Formula & Symmetry & Case & lab value & Theory & Remark & Calculated minimum direct energy gap [eV] \\
\hline
AlB$_5$N$_6$ & Cm & - & - & PBE & - & 5.543 \\
YGe$_2$InTe$_5$ & P3m1 & - & - & LDA & doubtful: the gap is so narrow that the bands may be crossed or inverted & 0.662 \\
HgZn3S4 & P-4m2 & -1.2% biaxial strain in the (001) plane & - & HSE06@PBE & - & 2.257 \\
Rb$_4$HfPtBr$_{12}$ (rubidium hafnium platinum bromide) & P$\bar{3}$m1 & - & - & HSE06 & - & 2.529 \\
beta-SnSe & - & - & SnSe (orthorhombic (GeS-type, Pnma)): smallest direct gap = 1.07 eV (single crystal, 20 K, photoreflectance) & SCAN & doubtful & 1.101 \\
SrY$_2$Ta$_2$O$_9$ (strontium yttrium tantalum oxide) & I4/mmm & at 4 GPa & - & r2SCAN & - & 2.787 \\
ordered In$_{0.5}$Ga$_{0.5}$S$_{0.5}$Te$_{0.5}$ & Pmn2$_1$ & +3% uniaxial strain along [100] & - & rSCAN & - & 1.113 \\
ordered WS$_{1.5}$Se$_{0.5}$ & Pmm2 & +1% uniaxial strain along [001] & - & r2SCAN+rVV10 & - & 1.389 \\
CsAu$_3$Se$_2$ (cesium gold selenide) & P$\bar{3}$m1 & - & - & vdW-DF-cx & doubtful: it relaxed to a cell whose proportions differ from the given one's by over 8% & 1.881 \\
WMo$_2$Si$_6$ (tungsten molybdenum silicide) & C222 & -1.6% uniaxial strain along [001] & - & PBE0 & - & 1.669 \\
ordered BaZr$_{0.5}$Ti$_{0.5}$O$_3$ & Amm2 & - & - & mBJ & - & 3.893 \\
ordered Ba$_{0.5}$Sr$_{0.5}$ZrO$_3$ & Amm2 & -1% biaxial strain in the (001) plane & - & PBE & - & 3.542 \\